Calculated properties

rev-vdW-DF2 predicts that Bi substituting for W in WMoSe4 (P-6m2) (under +2.4% of biaxial strain in the (0001) plane, 1 in 4) has a substitution energy of 4.75 eV.
SevenNet-0+D3(BJ) (machine-learned potential) predicts that a (11-20)-oriented ordered In0.8Ga0.2P surface (R3m, rhombohedral) (4.2-Å-thick slab) has a surface energy of 0.69 J/m².
DFT (PBEsol) gives a (100)-oriented NiPdGe surface (P4/nmm, tetragonal) (3.6-Å-thick slab) a work function of 4.87 eV.
PBEsol+D3(BJ) gives a neutral Ga-on-Se antisite defect (site 1 of 3) in ordered GaSe0.75S0.25 (P3m1, trigonal) (supercell of 32 atoms) (remark: doubtful: the moment doesn't fit the electron count, so bands are partly filled on this k-mesh) a net spin moment of the cell of 0.562 μB and a largest spin moment on one atom of 0.086 μB.
DFT (PBEsol) gives a (110)-oriented chalcopyrite CGSe surface (5.9-Å-thick slab) a surface energy of 0.41 J/m².
PET-OMat-S (machine-learned potential) gives a (10-10)-oriented wurtzite boron nitride surface (19.9-Å-thick slab) a surface energy of 2.07 J/m².
In the lab, GaInO3 (P63/mmc) shows a volume of 11.42 Å³/atom (diffraction). DFT (PBE) gives monoclinic GaInO3 (C2/m, monoclinic) a volume of 12.8 Å³ per atom.
HSE06@PBE gives a neutral F vacancy (site 2 of 4) in CsAs4F13 (I-4) (36-atom cell) a calculated gap between filled and empty levels of 2.700 eV, a net spin moment of the cell of 1 μB and a largest spin moment on one atom of 0.342 μB.
DFT (PBE) gives a 2D sheet of moly disulfide (-2.4% in-plane biaxial strain) a lattice constant a of 3.107 Å and a height between the outermost atoms of 3.178 Å.
LDA (VWN) gives a (001)-oriented manganous sulfide surface (Fm-3m, cubic) (9.9-Å-thick slab) (remark: not the ground state; doubtful: it includes the strain energy of another functional's geometry) a surface energy of 0.68 J/m².
RPBE predicts that a neutral missing O atom in TaLaBa2O6 (R-3, rhombohedral) (30-atom supercell, elemental reference states) (remark: doubtful: it includes the strain energy of another functional's geometry) has a formation energy of 6.39 eV.
r²SCAN+D3(BJ) gives ZrHfSe2Te2 (P2/m, monoclinic) a volume of 28.4 Å³ per atom.
DFT (PBE) gives a (110)-oriented C11b Ni2Ta surface (4.5-Å-thick slab) a work function of 4.51 eV.
SevenNet-l3i5 (machine-learned potential) predicts that a (0001)-oriented InLuO3 surface (R-3, rhombohedral) (9.8-Å-thick slab) has a surface energy of 1.42 J/m².
r²SCAN+D3(BJ) predicts that a (110)-oriented ordered Ta0.5Nb0.5C surface (P4/mmm, tetragonal) (8.9-Å-thick slab) has a surface energy of 2.06 J/m².
PBE+D3(BJ) predicts that a neutral Li interstitial in elemental selenium (P3_121, trigonal) (supercell of 27 atoms) has a largest shift of a host atom of 0.205 Å.